| formula | space group | system | method | result | experimental value |
|---|---|---|---|---|---|
| VMnN | I-4m2 | - | PBEsol | net spin moment 0.47 μB/atom | - |
| Fe<sub>3</sub>Co<sub>2</sub>Pt | P-3m1 | - | PBE | net spin moment 2.11 μB/atom | - |
| Al4GeO8 | C2/m | - | MACE-MPA-0 (machine-learned potential) | incompressibility 169 GPa | - |
| Ti<sub>2</sub>MnCo | P4/mmm | - | SevenNet-l3i5 (machine-learned potential) | formation enthalpy -0.46 eV/atom | - |
| CuInSe2 | P-4m2 | - | B3PW91 | theoretical lowest direct band-gap energy E<sub>dir</sub> 0.643 eV | CuInSe2 (chalcopyrite, I-42d): band gap = 1.01 eV (quoted experimental gap-composition relation) |
| HfGeO<sub>4</sub> (hafnium germanate) | P-4m2 | - | GW (G₀W₀@PBE) | theoretical lowest direct band-gap energy E<sub>dir</sub> 2.149 eV | - |
| Mg<sub>2</sub>Pt | P6<sub>2</sub>22 | - | SevenNet-l3i5 (machine-learned potential) | V/N 19.1 Å³/atom | - |
| RuFe<sub>3</sub>Sn<sub>4</sub> | R3 | - | TPSS | electronic density of states near the Fermi level (within about 0.2 eV) 0.758 states/eV per atom; near-E<sub>F</sub> spin polarization -59.04 %; largest atomic spin magnetic moment 1.713 μB | - |
| rock salt rubidium iodide | Fm-3m | - | revPBE | relative permittivity ε<sub>r</sub> (electronic contribution, averaged over directions) 2.534; long-wavelength refractive index n<sub>∞</sub> averaged over polarisation directions 1.592; n<sub>e</sub> − n<sub>o</sub> 0.000 | electronic permittivity = 2.59, refractive index = 1.6474 (at 589.3 nm) |
| Si<sub>7</sub>Ge<sub>4</sub>Sn<sub>3</sub> | Cm | - | GFN1-xTB (tight binding) | θ<sub>D</sub> from the mean sound velocity 328.0 K | - |
| rock salt rubidium chloride | - | - | HSE06@PBE | theoretical lowest direct band-gap energy E<sub>dir</sub> 6.231 eV | band gap = 8.2 eV (NaCl type) |
| L12 lanthanum tristannide | - | +1.5% [001] uniaxial strain | r2SCAN | theoretical bandgap energy 0.00 eV | unstrained LaSn3 (Pm-3m): band gap = 0 eV (a metal, no gap) |